Calculated properties

* Au2SnBi [#187]: rMS-RPBEl (remark: doubtful: the average over energy may be far from the value at the Fermi level itself, and can even change the other way) density of states within about 0.2 eV of the Fermi level 0.408 states/eV per atom
* Ti2Ag5 [#139], -1.5% uniaxial strain along [100]: PBEsol volume 16.5 Å³/atom
* coesite (silicon dioxide), -0.8% biaxial strain in the (010) plane: Vashishta (force field) volume 11.7 Å³/atom [experiment: unstrained SiO2 (C2/c): volume 11.39 Å³/atom (diffraction)]
* GeZr3O8 [#115]: PBEsol (remark: doubtful) mean electronic relative permittivity 6.036, long-wavelength refractive index (mean over directions) 2.457
* RuCo3Ag [#160], at 8 GPa: PET-OMat-S (machine-learned potential) volume 12.5 Å³/atom
* SbGaSeTe2 [#160]: LDA calculated band gap 0.00 eV
* YPdGeSi [Cmcm], +1% biaxial strain in the (010) plane: r2SCAN lattice constant a 4.137 Å, lattice constant b 17.12 Å, lattice constant c 4.248 Å, density 6.536 g/cm³, mean distance to the nearest neighbour 2.613 Å, shortest distance from Si to its first shell of neighbours 2.412 Å
* BaTiS4 [C2/c]: WC (remark: doubtful: it includes the strain energy of another functional's geometry) formation energy -1.47 eV/atom
* Mn6ZnSn [Pm], at 4 GPa: MACE-MPA-0 (machine-learned potential) (remark: doubtful) volume 12.7 Å³/atom
* Zr3In2S6 [#12], -0.75% biaxial strain in the (010) plane: PET-OMAD-S (machine-learned potential) volume 22.4 Å³/atom
* Cr3Ir [Immm]: RPA@PBEsol (remark: doubtful: it includes the strain energy of another functional's geometry) formation energy 0.02 eV/atom
* O3-sodium nickelate [#166]: r2SCAN volume 9.7 Å³/atom [experiment: NaNiO2 (C2/m): volume 9.98 Å³/atom (diffraction)]